{"compound": "RbLiBe2Cl6", "space_group": "P1, no. 1", "method": "GGA-PBE", "crystallographic density Dx [g/cm³]": 2.16, "energy above the convex hull of competing phases [meV per atom]": 2, "atomization energy per atom [eV/atom]": 3.52}
{"compound": "AgAuI4", "space_group": "P21/c, no. 14", "method": "HSE06+D3", "V/N [Å3/atom]": 32}
{"compound": "Ca2FeTaO6", "space_group": "R3", "method": "r2SCAN+U", "energy above the convex hull of competing phases [meV per atom]": 21}
{"compound": "C40 VSi2", "method": "r²SCAN", "V/N [Å3/atom]": 12, "lab value": "volume = 12.82 Å³/atom (diffraction)"}
{"compound": "BiInS3", "space_group": "Pnma", "method": "r²SCAN", "bulk modulus [GPa]": 36}
{"compound": "RbCr2F6", "space_group": "F222", "method": "r2SCAN+U", "computed direct band gap [eV]": 1.45}
{"compound": "Sn3Ge2As2Te5", "space_group": "P3m1, no. 156", "method": "rev-vdW-DF2", "crystallographic density Dx [g/cm³]": 6.21, "N(EF) [per eV per atom]": 0.034}
{"compound": "FeScTa2O8", "space_group": "P2/m, no. 10", "method": "r2SCAN+U", "formation energy per atom [eV/atom]": -3.0}
{"compound": "MgFeO2", "space_group": "I41/amd", "method": "r2SCAN+U", "crystallographic density Dx [g/cm³]": 4.72, "energy above the convex hull of competing phases [meV per atom]": 18}
{"compound": "Cs4Pb2Sn3", "space_group": "P21, no. 4", "method": "r²SCAN", "formation energy per atom [eV/atom]": -0.3}
{"compound": "BaPN2I", "space_group": "C2221, no. 20", "method": "r2SCAN+rVV10", "elastic shear modulus [GPa]": 35, "modulus of elasticity [GPa]": 86}
{"compound": "Li3LuF6", "space_group": "Cmc21, no. 36", "method": "r²SCAN", "crystallographic density Dx [g/cm³]": 4.73, "energy above the convex hull of competing phases [meV per atom]": 105, "atomization energy per atom [eV/atom]": 5.00}
{"compound": "CdSeO3", "space_group": "Pnma, no. 62", "method": "HSE", "computed bandgap energy [eV]": 4.7}
{"compound": "KCr3As3", "space_group": "P21/m, no. 11", "method": "r²SCAN", "highest magnetic moment on any atom [Bohr magnetons]": 3.04, "magnetisation μ0M [T]": 0.00, "absolute value of the spin polarization at EF [%]": 0.0, "energy of the lowest non-ferromagnetic order relative to the ferromagnetic state [meV per magnetic atom]": -110}
{"compound": "CaTiN2", "space_group": "I-42d, no. 122", "method": "r2SCAN+rVV10", "V/N [Å3/atom]": 14, "lab value": "CaTiN2 (Pmmn): volume = 13.41 Å³/atom (293 K, diffraction)"}
{"compound": "RbCoGe2O6", "space_group": "R3, no. 146", "method": "r2SCAN+rVV10", "crystallographic density Dx [g/cm³]": 4.56, "energy above the convex hull of competing phases [meV per atom]": 9, "atomization energy per atom [eV/atom]": 4.93}
{"compound": "Ta3NbO6", "space_group": "R-3, no. 148", "method": "r²SCAN", "crystallographic density Dx [g/cm³]": 8.95, "atomization energy per atom [eV/atom]": 7.29}
{"compound": "Ac3BiFe4O12", "space_group": "Pm, no. 6", "method": "r2SCAN+U", "crystallographic density Dx [g/cm³]": 8.54, "energy above the convex hull of competing phases [meV per atom]": 9}
{"compound": "Cs2TeCl4F2", "space_group": "I4/mmm, no. 139", "method": "HSE", "computed bandgap energy [eV]": 3.4}
{"compound": "Ca3La2Bi4", "space_group": "P-3m1", "method": "r²SCAN", "total magnetic moment per atom [μB/atom]": 0.0}
{"compound": "SeO2", "space_group": "Ama2", "method": "r2SCAN+rVV10", "elastic shear modulus [GPa]": 17, "modulus of elasticity [GPa]": 43}
{"compound": "SnGe2P4", "space_group": "I-4", "method": "HSE", "computed direct band gap [eV]": 1.37}
{"compound": "Zr2RuPtSb2", "space_group": "Pmc21", "method": "r²SCAN", "crystallographic density Dx [g/cm³]": 10.31, "energy above the convex hull of competing phases [meV per atom]": 271, "atomization energy per atom [eV/atom]": 5.50, "N(EF) [per eV per atom]": 0.13}
{"compound": "Cs2IrCl6", "space_group": "I4/mmm", "method": "r²SCAN", "V/N [Å3/atom]": 31}
{"compound": "CaHfN2", "space_group": "P4/nmm", "method": "HSE", "formation energy per atom [eV/atom]": -1.4}
{"compound": "Ba2Sr2Ru2O9", "space_group": "P321", "method": "r²SCAN", "formation energy per atom [eV/atom]": -2.3}
{"compound": "MnZn2", "space_group": "Fd-3m, no. 227", "method": "r²SCAN", "formation energy per atom [eV/atom]": -0.1}
{"compound": "WMoF6", "space_group": "P4/mmm, no. 123", "method": "r2SCANh", "total magnetic moment per atom [μB/atom]": 0.0}
{"compound": "Eu2RhPt", "space_group": "Amm2, no. 38", "method": "r²SCAN", "remark": "the magnetic order is undecided", "total magnetic moment per atom [μB/atom]": 3.3}
{"compound": "BiO2", "space_group": "C2/c, no. 15", "method": "r²SCAN", "computed direct band gap [eV]": 1.75, "lab value": "optical gap = 2.0 eV (at an unstated temperature)"}
{"compound": "Li2CrH6", "space_group": "P-62m", "method": "r²SCAN", "total magnetic moment per atom [μB/atom]": 0.0}
{"compound": "Li4IrO5", "space_group": "P-1, no. 2", "method": "r²SCAN", "computed bandgap energy [eV]": 0.9}